## KPd2 (space group P63/mmc)
r²SCAN results
ΔHf: 0.0 eV per atom

## ZnH2 (space group I-42d)
r2SCAN+rVV10 results
ρ_calc: 3.28 g cm⁻³
cohesive energy: 2.04 eV per atom

## LiAgAuTaO4 (space group P2/c)
HSE06 results
calculated energy band gap: 2.5 eV

## Pt2Zn (space group P2/m), (0 0 1) facet
r²SCAN results
surface energy: 1.5 J/m²

## PtSbAs (space group Pca21)
r2SCAN+rVV10 results
bulk elastic modulus: 138 GPa

## Sn2TaF9 (space group P-3m1)
r2SCAN+rVV10 results
net spin moment: 0.0 μ_B/atom

## anhydrite II (CaSO4)
r2SCAN+rVV10 results
ρ_calc: 3.02 g cm⁻³
ΔE vs. competing phases: -272 meV atom⁻¹
cohesive energy: 5.23 eV per atom
lab value: density = 2.96 g/cm³ (orthorhombic, 298 K), cohesive energy = 2887.8 kJ/mol, or 4.9883 eV per atom (298 K, standard enthalpy of atomisation)

## La3O4Cl (space group P4/mmm)
r²SCAN results
ρ_calc: 5.49 g cm⁻³
ΔE vs. competing phases: 58 meV atom⁻¹
cohesive energy: 6.62 eV per atom

## Ti2BO (space group R-3m)
r²SCAN results
net spin moment: 0.0 μ_B/atom

## Sc8InS4 (space group I4/m)
r²SCAN results
net spin moment: 0.0 μ_B/atom

## Ba4Sr(O2)5 (space group I4/m)
HSE06 results
calculated energy band gap: 4.0 eV

## MnFe4Si3 (space group Amm2)
r²SCAN results
remark: the magnetic order is undecided
maximum atomic magnetic moment μ_max: 3.17 μ_B
μ0M: 1.32 T
magnitude of the spin polarization at the Fermi level: 54 %
energy of the lowest non-ferromagnetic order relative to the ferromagnetic state: 1 meV per magnetic atom
lab value: MnFe4Si3 (alloy, P63/mcm): saturation moment per atom = 0.9523 μB (20 K, vibrating-sample magnetometry)

## Mg6Zr2C (space group P-3m1), (0001) facet
BEEF-vdW, on RPBE's structures results
adsorption energy ΔE_N calculated with the BEEF-vdW functional: -0.71 eV

## CdIn2ZrS6 (space group I41/amd), (001) surface
r2SCAN+rVV10 results
surface energy: 0.4 J/m²

## GaRh2O6 (space group P42/mnm), neutral O vacancy, O-rich
r²SCAN results
E_form: 2.3 eV

## Ac6AsS5 (space group P63/mmc)
r²SCAN results
ρ_calc: 7.55 g cm⁻³
ΔE vs. competing phases: 39 meV atom⁻¹
cohesive energy: 5.42 eV per atom
N(EF): 0.44 per eV per atom

## Ti4NiBi2 (space group I4/mcm)
r²SCAN results
maximum atomic magnetic moment μ_max: 0.50 μ_B
μ0M: 0.00 T
magnitude of the spin polarization at the Fermi level: 0.00 %
energy of the lowest non-ferromagnetic order relative to the ferromagnetic state: -13 meV per magnetic atom

## CoVO4 (space group Cmcm)
r²SCAN results
bulk elastic modulus: 123 GPa

## Y2AcS4 (space group Cmcm), (0 2 3) facet
r²SCAN results
surface energy: 0.7 J/m²

## Ba2NdCu3O6 (space group P4/mmm), O_i defect
r²SCAN results
remark: 4f moments left out
single-atom oxygen binding energy in the host: 1.16 eV
change in cell volume induced by one extra oxygen atom: 0.3 Å3
M_tot(host cell + one O atom) − M_tot(host cell): 0.00 μ_B
magnitude of the volume change on inserting one O atom: 0.3 Å3

## Ag4(SO4)Te (space group P213)
r2SCANh results
calculated energy band gap: 1.8 eV

## Mn6Sc2O9 (space group P-31m)
HSE06 results
net spin moment: 0.0 μ_B/atom

## Hf2Ru4SnGe (space group P4/mmm), (1 1 2) facet
r²SCAN results
surface energy: 2.2 J/m²

## GaVO4 (space group P-1)
HSE06 results
net spin moment: 0.0 μ_B/atom

## EuZrSi2O7 (space group C2), (2 0 -1) facet
r²SCAN results
remark: may be polar
surface energy: 1.2 J/m²

## YBiSc2(BO3)4 (space group P-1)
r²SCAN results
calculated energy band gap: 4.3 eV

## W12C12H (space group P-6m2)
r²SCAN results
net spin moment: 0.0 μ_B/atom

## Ba2Fe2SiO7 (space group P21)
r2SCAN+U results
net spin moment: 0.0 μ_B/atom

## Mg2IrGa (space group P63/mmc)
r²SCAN results
average energy of a set of vacancies: 1.25 eV

## Ca5Pd2Ga (space group I4/mcm)
r²SCAN results
ΔHf: -0.6 eV per atom

## TiOs3Al2 (space group P-3m1)
r²SCAN results
net spin moment: 0.0 μ_B/atom

## LaCo3Ga4 (space group P4/mmm), (1 0 2) facet
r²SCAN results
surface energy: 1.4 J/m²